Computed values

formula & symmetry & case & method & remark & result & expt. \\
\hline
Cu₂SrSe₄ & I4₁/a & - & r²SCAN & - & a-axis length 7.728 Å; cell parameter along the c axis 11.47 Å; calculated density 5.145 g cm⁻³; mean nearest-neighbor separation 2.455 Å; minimum first-shell distance around Se 2.338 Å; longest Se–X distance (X = first-shell neighbor) 2.410 Å & - \\
NbIrCuAl & F-43m & - & r²SCAN & - & a-axis length 6.160 Å; calculated density 10.67 g cm⁻³; mean nearest-neighbor separation 2.668 Å & - \\
ordered Hf₀.₇₅Ti₀.₂₅Se₂ & R-3m & pressurized to 4.5 GPa & r²SCAN+D3(BJ) & - & a-axis length 7.254 Å; cell parameter along the c axis 17.84 Å; calculated density 7.449 g cm⁻³; mean nearest-neighbor separation 2.584 Å; minimum first-shell distance around Hf 2.623 Å; longest Hf–X distance (X = first-shell neighbor) 2.625 Å & - \\
NpB₂C & R-3m & - & PBEsol & - & a-axis length 6.503 Å; cell parameter along the c axis 10.48 Å; calculated density 10.54 g cm⁻³; mean nearest-neighbor separation 1.731 Å & a = 6.532, c = 10.769 Å (ThB2C type) \\
GaNF & C2/m & - & rVV10 & - & a-axis length 5.191 Å; b lattice parameter 4.972 Å; cell parameter along the c axis 9.059 Å; calculated density 3.010 g cm⁻³; mean nearest-neighbor separation 1.784 Å; conventional-cell β 104.1 degrees & - \\
Ni₄Pt₂FeMn & P-4m2 & - & r²SCAN & - & a-axis length 3.690 Å; cell parameter along the c axis 14.65 Å; calculated density 12.25 g cm⁻³; mean nearest-neighbor separation 2.586 Å & - \\
Na2Ni2TeO6 & C2/m & - & PBE+U & - & a-axis length 5.332 Å; b lattice parameter 9.074 Å; cell parameter along the c axis 5.842 Å; conventional-cell β 109.3 degrees & - \\
LuF₃ & Pm-3m & - & PBEsol & - & a-axis length 4.266 Å; calculated density 4.961 g cm⁻³; mean nearest-neighbor separation 2.133 Å; minimum first-shell distance around F 2.133 Å; longest F–X distance (X = first-shell neighbor) 2.133 Å & LuF3 (Pnma): density = 8.33 g/cm³ (given as specific gravity) \\
TiMo5Ge2 & P-4m2 & at 12 GPa & r²SCAN & - & a-axis length 4.888 Å; cell parameter along the c axis 4.818 Å; calculated density 9.707 g cm⁻³; mean nearest-neighbor separation 2.492 Å & - \\
TiWNi2Si2 & P21/m & - & r²SCAN & - & a-axis length 6.088 Å; b lattice parameter 3.621 Å; cell parameter along the c axis 6.931 Å; calculated density 8.812 g cm⁻³; mean nearest-neighbor separation 2.367 Å; conventional-cell β 91.20 degrees & - \\
HgCu₂SiS₂Se₂ & Fmm2 & - & PBEsol & - & a-axis length 7.853 Å; b lattice parameter 7.898 Å; cell parameter along the c axis 10.54 Å; calculated density 5.868 g cm⁻³; mean nearest-neighbor separation 2.280 Å & - \\
rhombohedral perovskite AlBiO₃ & - & - & r²SCAN & - & a-axis length 5.369 Å; cell parameter along the c axis 13.32 Å; calculated density 8.504 g cm⁻³; mean nearest-neighbor separation 1.961 Å & a = 5.375, c = 13.391 Å (powder), density = 8.201 g/cm³ (perovskite, from unit-cell volume) \\
IrCo₅ & P4/mmm & (001)-plane biaxial strain: -1.5% & PBEsol & - & a-axis length 2.511 Å; cell parameter along the c axis 10.44 Å; calculated density 12.29 g cm⁻³; mean nearest-neighbor separation 2.453 Å; minimum first-shell distance around Ir 2.511 Å; longest Ir–X distance (X = first-shell neighbor) 2.576 Å & - \\
Ta₂O₅ & Cmmm & input structure: Cmmm, No. 65 & PBEsol & - & a-axis length 3.845 Å; b lattice parameter 13.02 Å; cell parameter along the c axis 3.865 Å; calculated density 7.585 g cm⁻³; mean nearest-neighbor separation 1.936 Å; smallest separation between any tantalum atom and another atom 1.903 Å & Ta2O5 (orthorhombic): density = 8.02 g/cm³ (theoretical density) \\
Al₅AgCu₄ & P4/mmm & uniaxially strained by -2.4% along [110] & r²SCAN & doubtful: the k-mesh, or the interpolation on it, may be too coarse & a-axis length 2.772 Å; cell parameter along the c axis 17.83 Å; minimum first-shell distance around Cu 2.569 Å; longest Cu–X distance (X = first-shell neighbor) 2.772 Å; mean lateral strain ε_lat 1.015 % & - \\
RuO4 & C2/c & - & HSE06+D3 & - & a-axis length 9.401 Å; b lattice parameter 4.517 Å; cell parameter along the c axis 8.626 Å; calculated density 3.346 g cm⁻³; mean nearest-neighbor separation 1.670 Å; conventional-cell β 116.6 degrees & density = 3.29 g/cm³ (monoclinic, 298 K) \\
Hf₃SiO & Cmcm & pressurized to 4.5 GPa & r²SCAN & - & a-axis length 3.403 Å; b lattice parameter 10.85 Å; cell parameter along the c axis 8.305 Å; calculated density 12.56 g cm⁻³; mean nearest-neighbor separation 2.326 Å; minimum first-shell distance around Si 2.634 Å & - \\
Sr₃Ge₂O₇ & I4/mmm & - & r²SCAN & - & a-axis length 3.829 Å; cell parameter along the c axis 19.98 Å; calculated density 5.897 g cm⁻³; mean nearest-neighbor separation 2.071 Å; minimum first-shell distance around O 1.892 Å; longest O–X distance (X = first-shell neighbor) 1.918 Å & - \\
GeAsSe & Pnna & (001)-plane biaxial strain: +2.25% & r²SCAN+D3(BJ) & - & a-axis length 5.196 Å; b lattice parameter 10.41 Å; cell parameter along the c axis 11.61 Å; calculated density 4.792 g cm⁻³; mean nearest-neighbor separation 2.405 Å; minimum first-shell distance around Ge 2.369 Å & GeAsSe (Pnna): a = 5.062, b = 10.117, c = 11.687 Å (diffraction, on the paper's own axes); unstrained GeAsSe (Pnna): density = 5.03 g/cm³ (X-ray density, X-ray diffraction) \\
Ag₂ScO₄ & I4₁/a & uniaxially strained by +1.5% along [001] & r²SCAN & - & a-axis length 5.719 Å; cell parameter along the c axis 9.960 Å; calculated density 6.622 g cm⁻³; mean nearest-neighbor separation 2.082 Å; minimum first-shell distance around O 2.061 Å; longest O–X distance (X = first-shell neighbor) 2.368 Å & - \\
Ni₅Si & Cmmm & - & PBEsol & - & a-axis length 3.502 Å; b lattice parameter 10.23 Å; cell parameter along the c axis 3.481 Å; calculated density 8.561 g cm⁻³; mean nearest-neighbor separation 2.423 Å; minimum first-shell distance around Si 2.426 Å & - \\
CO₂-I & - & pressurized to 1.5 GPa & HSE06+D3 & - & a-axis length 5.441 Å; calculated density 1.815 g cm⁻³; mean nearest-neighbor separation 1.161 Å; minimum first-shell distance around O 1.161 Å; longest O–X distance (X = first-shell neighbor) 1.161 Å; ΔV/V0 -12.16 % & CO2 (Pa-3) at ambient pressure: a = 5.62 Å; CO2 (solid, Pa-3) at ambient pressure: density = 1.56 g/cm³ (solid) \\
NiPdCoFe & P2/m & (001)-plane biaxial strain: +1% & PBEsol & - & a-axis length 4.389 Å; b lattice parameter 2.637 Å; cell parameter along the c axis 4.387 Å; calculated density 9.630 g cm⁻³; mean nearest-neighbor separation 2.559 Å; minimum first-shell distance around Ni 2.559 Å & - \\
VMgO₃ & R-3 & FM & r²SCAN & - & a-axis length 4.987 Å; cell parameter along the c axis 13.80 Å; calculated density 4.130 g cm⁻³; mean nearest-neighbor separation 1.883 Å & - \\
D022 Pd₃Nb & I4/mmm & - & r²SCAN & - & a-axis length 3.904 Å; cell parameter along the c axis 8.034 Å; calculated density 11.18 g cm⁻³; mean nearest-neighbor separation 2.760 Å & a = 3.87, c = 7.96 Å (diffraction) \\
C₇H₉NO₂S & P1 & pressurized to 2 GPa & r²SCAN+D3(BJ) & - & a-axis length 4.790 Å; b lattice parameter 7.988 Å; cell parameter along the c axis 9.461 Å; calculated density 1.673 g cm⁻³; mean nearest-neighbor separation 1.158 Å; minimum first-shell distance around N 1.016 Å & C7H9NO2S (P1): a = 5.156, b = 8.325, c = 9.858 Å (single crystal, 295 K, single-crystal X-ray diffraction, on the paper's own axes) \\
Re₂MnO₈ & P-3m1 & (0001)-plane biaxial strain: +0.5% & r²SCAN+rVV10 & not the ground state & a-axis length 5.853 Å; cell parameter along the c axis 5.819 Å; calculated density 5.342 g cm⁻³; mean nearest-neighbor separation 1.759 Å; minimum first-shell distance around Mn 2.101 Å; longest Mn–X distance (X = first-shell neighbor) 2.101 Å & unstrained Re2MnO8 (phase not stated): density = 5.12 g/cm³; unstrained Re2MnO8 (trigonal, P-3m1): a = 5.869, c = 6.076 Å \\
CoTe₅ & Cmmm & - & r²SCAN & - & a-axis length 3.932 Å; b lattice parameter 15.46 Å; cell parameter along the c axis 5.890 Å; calculated density 6.464 g cm⁻³; mean nearest-neighbor separation 2.781 Å & - \\
AgNi2VS4 & P-42m & +2% biaxial strain in the (001) plane & PBEsol & - & a-axis length 5.363 Å; cell parameter along the c axis 5.620 Å; calculated density 4.155 g cm⁻³; mean nearest-neighbor separation 2.245 Å; minimum first-shell distance around Ni 2.215 Å; longest Ni–X distance (X = first-shell neighbor) 2.215 Å & - \\
Mo₈Cu & I4/mmm & - & r²SCAN & - & a-axis length 9.352 Å; cell parameter along the c axis 3.147 Å; calculated density 10.03 g cm⁻³; mean nearest-neighbor separation 2.692 Å; minimum first-shell distance around Cu 2.714 Å; longest Cu–X distance (X = first-shell neighbor) 2.714 Å & - \\
Ti₂CuTe₄ & C2/m & - & r²SCAN & - & a-axis length 14.64 Å; b lattice parameter 3.881 Å; cell parameter along the c axis 6.723 Å; calculated density 6.553 g cm⁻³; mean nearest-neighbor separation 2.755 Å; conventional-cell β 117.3 degrees & - \\
ordered ScSi₀.₂₅Ge₀.₇₅ & Cm & Cm atomic arrangement & r²SCAN & - & a-axis length 8.026 Å; b lattice parameter 7.484 Å; cell parameter along the c axis 5.406 Å; calculated density 4.689 g cm⁻³; mean nearest-neighbor separation 2.655 Å & - \\